Compound; Symmetry; System; Method; Remark; Result; expt.
Ta2WS6; Cm; -2% biaxial strain in the (001) plane; DFT (LDA); -; density of states N(E) averaged over approximately E_F ± 0.2 eV 0.549 states/eV per atom; -
GaAlAsSb; R3m, #160; -; SevenNet-l3i5+D3(BJ) (machine-learned potential); -; "Voigt–Reuss–Hill shear modulus 25.52 GPa; Hill-averaged Young's modulus 67.41 GPa; c11 101.4 GPa; c12 47.52 GPa; c13 39.84 GPa; c33 106.8 GPa"; -
LuYAl2O6; Imm2, #44; -; AM05; -; atomic volume 10.0 Å³ per atom; -
Sr2TiNbO6; P4/mmm, #123; -; AM05; doubtful: it includes the strain energy of another functional's geometry; E_form -3.23 eV atom⁻¹; -
CsLi3S2; P-3m1, #164; (0001) plane strained biaxially by -2%; PW91; -; atomic volume 33.2 Å³ per atom; -
Nb2O5; Pmm2, #25; -; DFT (LDA); -; calculated min. direct gap 2.089 eV; Nb2O5 (orthorhombic, Pbam): band gap 3.5 eV
Pt4SiGe3; Pm, #6; -; DFT-PBEsol; -; density of states N(E) averaged over approximately E_F ± 0.2 eV 0.243 states/eV per atom; -
Pb2Sn4S3Se3; P2/m, #10; (001) plane strained biaxially by -1.6%; DFT-PBEsol; -; "longest Sn–neighbour distance in the first coordination sphere 2.922 angstrom; ε_⊥ (normal to the (001) plane) 1.730 %"; -
In2AsP; P-4m2; -1.2% biaxial strain in the (001) plane; DFT-PBEsol; without LO-TO splitting; highest optical phonon frequency at Γ 301 1/cm; -
Li2GaAlGe2; R3m, #160; -; SevenNet-l3i5+D3(BJ) (machine-learned potential); -; atomic volume 17.5 Å³ per atom; -
Na3BrI2; P-3m1; +1% biaxial strain in the (0001) plane; GW (G0W0 from PBE); -; calculated min. direct gap 5.329 eV; -
Hf2WTaO8; Cmmm, #65; -; DFT (LDA); -; "a-axis lattice constant 6.720 angstrom; unit cell dimension b 6.863 angstrom; c lattice constant 6.105 angstrom; crystal density 10.02 g/cm³; nearest-neighbor distance averaged over all atoms 2.019 angstrom; shortest Ta–neighbor distance in the first coordination shell 1.999 angstrom"; -
LaAlO3; I4/mcm, #140; (001) plane strained biaxially by +2%; DFT-PBE; -; calculated min. direct gap 3.865 eV; unstrained LaAlO3 (perovskite, R-3c): band gap 5.6 eV
Mg4SnGeSi2O12; P1, #1; (100) plane strained biaxially by -1%; SevenNet-l3i5 (machine-learned potential); -; atomic volume 12.2 Å³ per atom; -
WMoS2Se2; Cm, #8; (100) plane strained biaxially by -0.75%; r2SCAN+D3(BJ); -; calculated E_g 1.06 eV; WMoS2Se2 (alloy, P63/mmc): optical gap 1.74 eV (nanostructure, UV-Vis absorbance)
Li3PO4; Pnma; -; DFT-PBE; -; atomic volume 10.1 Å³ per atom; volume 9.83 Å³/atom (diffraction)